Q: What does PET-OMat-S (machine-learned potential) give for infinite-layer CaCoO₂ (P4/mmm)?
A: The V/N is 12.3 Å3/atom.

Task: estimate the SevenNet-l3i5 (machine-learned potential) result for KTaO3 (Amm2).
Answer: enthalpy of formation -2.67 eV/atom
Experiment gives KTaO3 (perovskite, Pm-3m) a formation enthalpy of -1408 kJ/mol, or -2.919 eV/atom (powder, calorimetry).

Q: What does PET-MAD-S 1.6 (machine-learned potential) give for orthorhombic SrHfBi₂Sb₂ (Aem2) (remark: without LO-TO splitting)?
A: The top zone-centre optical mode is 155 cm⁻¹.

Q: What does Stillinger-Weber (force field) give for Zn5S3Se2 (R3m) (-1% uniaxial strain along [1-100])?
A: The V/N is 20.9 Å3/atom.

Q: What does PBEsol give for tetragonal InBN₂ (P4̄m2)?
A: The theoretical lowest direct band-gap energy E_dir is 0.772 eV.

Task: estimate the PBE result for ScAlO3 (R32) (+0.75% biaxial strain in the (10-10) plane).
Answer: unit-cell edge length c 13.78 angstrom, calculated density 3.844 g/cm^3, ⟨d_NN⟩ 1.970 angstrom, shortest Sc nearest-neighbour distance 2.026 angstrom, longest Sc bond length in the first coordination shell 2.232 angstrom and lattice strain perpendicular to the (101̄0) planes -0.549 %
In experiments on unstrained ScAlO3 (perovskite, Pnma), the density is 4.28 g/cm³.

Q: What does r2SCAN give for rhombohedral TiNbCN (R3m) (remark: doubtful: it includes the strain energy of another functional's geometry)?
A: The enthalpy of formation is -1.27 eV/atom.

Q: What does MACE-MPA-0 (machine-learned potential) give for ScInGa2O6 (R3) (R3 order with 50% unlike pairs)?
A: The V/N is 11.3 Å3/atom.

Task: estimate the SevenNet-0 (machine-learned potential) result for L10 PdPt (P4/mmm).
Answer: VRH shear modulus G 46.32 GPa, modulus of elasticity (Hill average) 128.2 GPa, stiffness matrix element C11 300.6 GPa, stiffness matrix element C12 105.6 GPa, stiffness matrix element C13 163.1 GPa and stiffness matrix element C33 204.9 GPa

Q: What does PET-OMat-S (machine-learned potential) give for rhombohedral ordered Sc₀.₄In₀.₂Ga₀.₄N (R3m)?
A: The lowest zone-center optical phonon frequency (negative if imaginary) is 72.07 cm⁻¹.

Q: What does SevenNet-0 (machine-learned potential) give for tetragonal Ga₂AsBi (P4̄m2) ((110) biaxial strain, ε = -2.25%) (remark: without LO-TO splitting)?
A: The top zone-centre optical mode is 196 cm⁻¹.

Q: What does PET-OMat-S (machine-learned potential) give for tetragonal K₅Sr₂Bi₃ (I4/mmm)?
A: The stiffness matrix element C44 is 8.73 GPa, the Poisson's ratio ν_H in the Hill approximation is 0.251, the polycrystalline P-wave velocity is 2.626 km/s, the polycrystalline shear wave velocity is 1.515 km/s and the θ_D from elastic constants is 140.4 K.